According to DFT (PBEsol), Hf4W2SiGeO16 (P-4m2) has a density of 8.348 g/cm³, a mean distance to the nearest neighbour of 1.839 Å, a lattice constant a of 6.667 Å, a lattice constant c of 6.437 Å and a mean distance from the W site to its 4 nearest neighbours of 1.858 Å.
According to DFT (PBEsol), HfTaTi2Si4 (Pm) has a density of 7.758 g/cm³, a mean distance to the nearest neighbour of 2.498 Å, a lattice constant a of 5.044 Å, a lattice constant b of 3.686 Å, a lattice constant c of 6.534 Å and a β of the conventional cell of 90.58 °.
According to r2SCAN+D3(BJ), NbW3Se8 (Pmm2) has a density of 8.476 g/cm³, a mean distance to the nearest neighbour of 2.537 Å, a lattice constant a of 3.340 Å, a lattice constant b of 12.94 Å, a lattice constant c of 5.784 Å and a mean distance from the W site to its 6 nearest neighbours of 2.537 Å.
According to DFT (PBE), Fe2RhNi (P4/mmm) has a density of 9.044 g/cm³, a mean distance to the nearest neighbour of 2.522 Å, a lattice constant a of 3.019 Å, a lattice constant c of 11.01 Å and a mean distance from the Rh site to its 14 nearest neighbours of 2.762 Å.
According to DFT (PBEsol), Li2CdPb (Fm-3m) has a density of 7.247 g/cm³, a mean distance to the nearest neighbour of 2.917 Å, a lattice constant a of 6.736 Å and a mean distance from the Pb site to its 8 nearest neighbours of 2.917 Å. When it is measured, a = 6.69 Å (diffraction).
At the DFT (PBEsol) level, HfNb6N7 (R-3m) shows a density of 9.327 g/cm³, a mean distance to the nearest neighbour of 2.193 Å, a lattice constant a of 3.109 Å, a lattice constant c of 53.22 Å and a mean distance from the Hf site to its 6 nearest neighbours of 2.205 Å.
According to DFT (PBEsol), TaSi4C5 (P3m1) has a density of 5.300 g/cm³, a mean distance to the nearest neighbour of 1.912 Å, a lattice constant a of 3.122 Å, a lattice constant c of 13.12 Å and a mean distance from the Ta site to its 4 nearest neighbours of 2.064 Å.
According to DFT (PBEsol), MgCdTe2 (P-4m2) has a density of 4.815 g/cm³, a mean distance to the nearest neighbour of 2.793 Å, a lattice constant a of 4.583 Å, a lattice constant c of 6.437 Å and a shortest distance from Cd to another atom of 2.814 Å.